Computed values

compound; symmetry; case; method; remark; calculated band gap [eV]; observed
monoclinic TiHf₂N₃; C2/m, no. 12; -; optB88-vdW; -; 0.00; -
gamma′-Pt₃Al; -; -; SCAN; -; 0.00; -
monoclinic SnSi₂Ge₃; Cm, no. 8; Imm2-type ordering; PBE; -; 0.23; -
zinc-blende GaAs; F-43m; -; GW (G0W0 from PBE); -; 0.97; band gap = 1.43 eV (sphalerite, at Γ)
monoclinic SiGe₂N₄; P2₁/m, no. 11; shear strain of +4.5% between the [001] and [010] directions; GLLB-SC; -; 4.27; -
ThCr2Si2-type Ru₂BaAs₂; -; biaxially strained by -2.25% in the (001) plane; PBEsol; -; 0.00; unstrained Ru2BaAs2 (I4/mmm): band gap = 0 eV (a metal, no gap)
trigonal Pd₃P₂S₈; P3̄m1, no. 164; biaxially strained by -0.5% in the (0001) plane; PBE0@PBE; -; 3.25; unstrained Pd3P2S8 (P-3m1): band gap = 2.12 eV
orthorhombic Sc₂TaMg; Pmm2, no. 25; under an applied pressure of 8 GPa; PBE; -; 0.00; -
O3-RhNaO₂; R3̄m, no. 166; biaxially strained by +3% in the (0001) plane; GW (G0W0 from PBE); -; 2.25; unstrained RhNaO2 (R-3m): band gap = 1.8 eV (298 K, UV-vis diffuse reflectance)
monoclinic SiO₂; C2/c, no. 15; -4.5% [010] uniaxial strain; PBEsol; -; 5.73; unstrained SiO2 (phase not stated): band gap = 9.0 eV (300 K)
MgZnO2; Pm; -; HSE06@PBE; -; 3.57; Mg0.5Zn0.5O (alloy): band gap = 4.5 eV (film, metastable solid solution)
wurtzite CdS; P63mc; -2% uniaxial strain along [11-20]; HSE06@PBE; -; 2.06; unstrained CdS (P63mc): band gap = 2.4 eV (bulk)
TaRu; P4/mmm; +2% biaxial strain in the (110) plane, other dimensions held; PBEsol; -; 0.00; -
Sc7InN8; P2/m; at 12 GPa; PBE; -; 0.33; -
tetragonal ordered Hf₀.₂₅Zr₀.₇₅O₂; I4̄2m, no. 121; -; GLLB-SC; -; 7.28; -
rhombohedral SnGeSb₂Te₅; R3m, no. 160; biaxially strained by -3.6% in the (0001) plane; HSE06; -; 0.00; -
perovskite CrYO₃; -; shear strain of +3.6% between the [100] and [001] directions; HSE06; not the ground state; 3.85; -
tetragonal ordered In₀.₅Ga₀.₅P; P4̄m2, no. 115; -; GW (G0W0 from PBE); -; 1.38; "In0.5Ga0.5P (phase not stated): band gap = 1.86 eV (lattice-matched to GaAs; varies with ordering)"
monoclinic CuCo₃Te₄; P2/m, no. 10; -; PBE; -; 0.00; -
CaC2-type SrC₂; -; -; HSE06@PBE; -; 2.78; -
LuBiSc2O6; P4/mmm; -; HSE06; -; 2.39; -
orthorhombic ordered ZnTe₀.₅S₀.₂₅Se₀.₂₅; Amm2, no. 38; -; PBE+D4+SOC; -; 0.73; -
wurtzite CdSe; P63mc; +3% uniaxial strain along [0001], other dimensions held; HSE06@PBE; -; 1.31; unstrained CdSe (P63mc): band gap = 1.8 eV (295 K)
tetragonal ordered SrHf₀.₅Zr₀.₅O₃; I4/m, no. 87; -; WC; -; 3.88; -